Formula  Symmetry  Functional  Cell volume per atom [Å³ per atom]  lab value
rhombohedral MgFe(CO3)2  R-3  r2SCAN+U  9.5  -
trigonal barium silicide  -  r2SCAN+rVV10  25.2  volume = 25.20 Å³/atom (diffraction)
rhombohedral NdBrF2  R-3m  r2SCAN+rVV10  19.0  -
tetragonal intermetallic ZrWAl6  P4/mmm  r²SCAN  16.0  -
Sr2CeO4  Pbam  r2SCAN+rVV10  16.1  -
trigonal barium chromium rhenium oxide (BaCrReO6)  P312  r2SCAN+U  14.7  -
orthorhombic intermetallic Hf7Cu10  Cmce  r²SCAN  15.6  -
SbN  Cmc21  r2SCAN+rVV10  18.4  -
hexagonal titanium germanide (Ti2Ge)  P-62m  r2SCAN+rVV10  16.1  -
CaNbO4  P21/c  HSEsol  11.9  -
monoclinic cobalt titanium selenide (CoTi4Se8)  C2/m  r²SCAN  20.4  -
BiNiO(AsO4)  P-1  r2SCAN+U  13.1  volume = 12.98 Å³/atom (diffraction)